crystal	space group	system	theory	remark	result	experiment
cubic CsPbCl3	Pm-3m	-	PBEsol	-	computed smallest direct gap 1.828 eV	-
WMoS2Te2	P3m1, no. 156	biaxial ε_∥ = +3%, (0001) plane	LDA	-	computed smallest direct gap 1.079 eV	-
zincblende mercuric telluride	-	-	MACE-MPA-0+D3(BJ) (machine-learned potential)	-	volume 35.4 Å³ per atom	volume 34.01 Å³/atom (diffraction)
CuPt-ordered GaAlAs2	R3m, no. 160	-	PBEsol	-	computed smallest direct gap 0.808 eV	-
Cs2ZrF4Br2	P4/mmm	+2% uniaxial strain along [001], other dimensions held	SCAN	doubtful	density of states at the Fermi level 0.424 states/eV per atom	-
InGaAs2 (indium gallium arsenide)	P3m1, no. 156	-	PET-OMAD-S (machine-learned potential)	-	bulk modulus 58 GPa	-
high quartz (silicon dioxide)	-	+0.5% axial strain in the [1-100] direction	r²SCAN	-	mean electron effective mass 0.52 electron masses	SiO2 (amorphous): electron mass 0.5 m_e (film, tunnelling effective mass, thermally grown thin oxide, Fowler-Nordheim tunnelling)
TaW3Si8	I4/mmm	+1% uniaxial strain along [001]	MACE-MPA-0 (machine-learned potential)	-	volume 13.7 Å³ per atom	-
Cs2Cd2Cl3Br3	P-6m2, no. 187	-	PBE	-	mean electron effective mass 0.39 electron masses	-
ZnS2 (zinc disulfide)	Pa-3, no. 205	-	PBE	-	volume 18.0 Å³ per atom	-
SnCSi6	P-42m	+1.5% uniaxial strain along [001]	LDA	-	volume 18.5 Å³ per atom	-
MgZnCl4 (magnesium zinc chloride)	C2/m, no. 12	biaxial ε_∥ = -1.6%, (100) plane	PBEsol+D3	-	energy relative to the unstrained cell 3.318 meV/atom; mean in-plane stress, positive in tension -1.697 GPa	-
In2SSe2	P3m1, no. 156	under an applied pressure of 1.5 GPa	PBE+D3(BJ)	-	lattice constant a 3.885 Å; lattice constant c 9.026 Å; density 5.906 g/cm³; mean distance to the nearest neighbour 2.649 Å; shortest distance from In to its first shell of neighbours 2.538 Å; longest distance from In to its first shell of neighbours 2.913 Å	-
ZrS3 (zirconium trisulfide)	P21/m, no. 11	-	r2SCAN+D3(BJ)	doubtful	lattice constant c 8.982 Å	a = 5.12, b = 3.62, c = 8.98 Å (powder X-ray diffraction, on the paper's own axes)
SiC	P63/mmc	-	PET-OMat-S (machine-learned potential)	-	energy relative to the R3m structure 787.7 meV/atom	-
BiGaO3 (bismuth gallium oxide)	I4/mcm, no. 140	-	PBE	doubtful	hole mass (harmonic mean over directions) 1.516 m_e	-
CoNi3CuAl5	P4mm	-	revTPSS	-	density of states within about 0.2 eV of the Fermi level 0.382 states/eV per atom; spin polarisation near the Fermi level 4.59 %; largest spin moment on one atom 0.536 μB	-
Nb4AsP3	Fdd2, no. 43	-	PBE	-	volume 16.5 Å³ per atom	-
In3P2As	Cc	-	PBEsol	-	volume 26.2 Å³ per atom	-
pyrochlore In2Mn2O7	-	ISPIN = 1	LDA+U	-	energy relative to the ferromagnetic start 2785 meV per Mn atom	-
GeSi3	P3m1, no. 156	-	PBE	-	lattice constant a 3.903 Å; lattice constant c 6.444 Å; density 3.064 g/cm³; mean distance to the nearest neighbour 2.389 Å; shortest distance from Si to its first shell of neighbours 2.382 Å; longest distance from Si to its first shell of neighbours 2.441 Å	-
Ag2PbAsI	P3m1, no. 156	biaxial ε_∥ = +0.75%, (0001) plane	PBEsol	-	lowest optical phonon at the zone centre (negative if imaginary) 26.03 cm⁻¹	-
LaScAl2O6 (lanthanum scandium aluminum oxide)	Imm2, no. 44	-	PBEsol	-	volume 10.3 Å³ per atom	-
InAlO3 (indium aluminum oxide)	R3, no. 146	biaxial ε_∥ = +0.75%, (0001) plane	MACE-MPA-0 (machine-learned potential)	-	energy relative to the unstrained cell 1.688 meV/atom; mean in-plane stress, positive in tension 3.193 GPa	-